## InAlSeTe in No. 6
LDA results
average volume per atom: 28.9 Å3/atom

## SrLi3 in Fm-3m
LDA (VWN) results
near-Fermi-level density of states (DOS, window half-width ≈ 0.4 eV): 0.806 states/eV per atom

## In4Ga3AlN8 in P3m1, neutral In vacancy (site 2 of 4), 48-atom cell, from the pure elements
PBEsol results
energy of formation: 6.39 eV

## Al6As4SbP in No. 21
PBEsol+D3(BJ) results
hole conductivity effective mass (directional harmonic mean): 0.248 mₑ

## PdNi7Ge4Si4 in No. 6
LDA results
near-Fermi-level density of states (DOS, window half-width ≈ 0.4 eV): 0.310 states/eV per atom

## GaAlTe2 in P3m1, sheet, 2 layers
PBE+D3 results
valence band maximum below the vacuum level: 5.21 eV

## L12 Ag3In(111) surface, film 14.7 angstroms in thickness
PW91 results
remark: doubtful: it includes the strain energy of another functional's geometry
surface formation energy: 0.57 J m⁻²

## WMoTe4 in No. 8, nanosheet, 1-layer
RPBE results
valence band maximum below the vacuum level: 4.66 eV

## monoclinic hafnium oxide, bismuth on the hafnium site, 1/8 substitution
HSE06@PBE results
computed largest gap near E_F: 3.777 eV
computed occupied-unoccupied gap: 0.760 eV
total spin magnetic moment of the cell: 0.991 μ_B
maximum site-projected spin moment: 0.181 μ_B
lab value: undoped HfO2 (monoclinic, P21/c): band gap = 5.7 eV

## Mg2SnSiN4 in No. 82
HSE06@PBE results
computed minimum direct energy gap: 3.687 eV

## MgZnO2 in No. 160, nitrogen on the oxygen site (next to 3 Mg and 1 Zn), +3% biaxial strain in the (0001) plane (cubic {111}), 1 in 14 substituted
PBE results
total spin magnetic moment of the cell: 1 μ_B

## Ti3Co4Al5 in No. 6, neutral vacant aluminum site (site 2 of 5), 24-atom supercell
PBEsol results
near-Fermi-level density of states (DOS, window half-width ≈ 0.4 eV): 0.729 states/eV per atom

## MgSnN2 (magnesium tin nitride) in No. 156, (11-20) slab, film 5.1 angstroms in thickness
LAK results
computed band-gap energy: 0.60 eV
lab value: bulk MgSnN2 (alloy, Fm-3m): band gap = 2.3 eV

## Li2MnO2(0001) surface in No. 164, film 10.5 angstroms in thickness
rigid-ion Morse (force field) results
surface formation energy: 0.69 J m⁻²

## γ-TaNO(001) surface, film 19.2 angstroms in thickness
r2SCAN results
remark: doubtful: it includes the strain energy of another functional's geometry
surface formation energy: 1.22 J m⁻²

## InGaAsSb in Pmm2, neutral Sb-on-In antisite, 32-atom cell
LDA results
remark: doubtful
total spin magnetic moment of the cell: 0.268 μ_B
maximum site-projected spin moment: 0.067 μ_B